Rb₂AgBrCl₆ (I4/mmm) was studied in r²SCAN+rVV10, where its energy separation ΔE to the next valence band equals 1.21 eV. K2GeSe2S (C2/m) was studied in r²SCAN+rVV10, where its energy separation ΔE to the next valence band equals 0.01 eV. CoMn₂Te₄ (C2/m) was studied in DFT (r2SCAN), where its elastic stiffness C44 equals 32.9 GPa, its elastic stiffness C55 equals 23.9 GPa, its elastic stiffness C66 equals 21.1 GPa, its elastic stiffness C15 equals -8.9 GPa, its elastic stiffness C25 equals 6.5 GPa and its elastic stiffness C35 equals 0.8 GPa. Within DFT (r2SCAN), KCoTiSe₃ (P2₁/m) is found to have a heat of formation of -1.1 eV/atom. Within DFT (r2SCAN), ordered ScAs₀.₅P₀.₅ (P6₃/mmc) is found to have a heat of formation of -1.6 eV/atom. Within DFT (r2SCAN), Sc₄GeC₂As (P6̄m2) is found to have a reflectivity (450 nm) of 48 %, a reflectivity (550 nm) of 57 %, a reflectivity (633 nm) of 53 % and a reflectivity (650 nm) of 53 %. Within DFT (r2SCAN), tetragonal lithium iodate is found to have a volume of 15 Å³/atom. Measurements on it find a volume of 14.49 Å³/atom (diffraction). Within r²SCAN+rVV10, SbH₂Cl₆ (C2/c) is found to have a heat of formation of -0.8 eV/atom. Bi₆CoO₈(SO₄)₂ (C2) was studied in r²SCAN+U, where its heat of formation equals -1.5 eV/atom. Pd₈AuTe₂ (C2/m) was studied in DFT (r2SCAN), where its electronic density of states at the Fermi level N(EF) equals 0.47 per eV per atom. Within hybrid DFT (HSE06), FrHgCl₂ (I4mm) is found to have a computed min. direct gap of 0.92 eV, a computed band gap in the presence of spin-orbit coupling of 0.85 eV and a computed smallest same-k valence-to-conduction gap with SOC of 0.90 eV. Within DFT (r2SCAN), NaMg₄Pd₅ (P4/mmm) is found to have an unscreened plasma frequency of 5.85 eV, a √⟨v_F²⟩ of 9.02 ×10⁵ m/s, a product of electrical resistivity ρ and carrier mean free path λ of 14.2 ×10⁻¹⁶ Ω m², a lowest Drude plasma frequency of 5.42 eV, a max. plasma freq. of 6.05 eV and an electrical resistivity times electron mean free path (ρ·λ) for transport along the best axis of 13.2 ×10⁻¹⁶ Ω m². Pd₆CuZn (P4/mmm) was studied in DFT (r2SCAN), where its unscreened plasma frequency equals 6.18 eV, its √⟨v_F²⟩ equals 4.42 ×10⁵ m/s, its product of electrical resistivity ρ and carrier mean free path λ equals 6.96 ×10⁻¹⁶ Ω m², its lowest Drude plasma frequency equals 6.11 eV, its max. plasma freq. equals 6.32 eV and its electrical resistivity times electron mean free path (ρ·λ) for transport along the best axis equals 6.75 ×10⁻¹⁶ Ω m². Within r²SCAN+U, Ni₂Fe₃Sn(PO₄)₆ (R3) is found to have an elastic stiffness C11 of 227 GPa, an elastic stiffness C12 of 112 GPa, an elastic stiffness C13 of 79.8 GPa, an elastic stiffness C33 of 187 GPa, an elastic stiffness C44 of 45.1 GPa and an elastic stiffness C14 of 2.0 GPa. Sr₃CrSbO₇ (I4mm) was studied in DFT (r2SCAN), where its mean atomic spin moment of chromium including its induced spin density equals 2.93 Bohr magnetons. Sc₄SiCSb (Cmcm) was studied in DFT (r2SCAN), where its elastic stiffness C44 equals 35.9 GPa, its elastic stiffness C55 equals 88.9 GPa and its elastic stiffness C66 equals 35.8 GPa.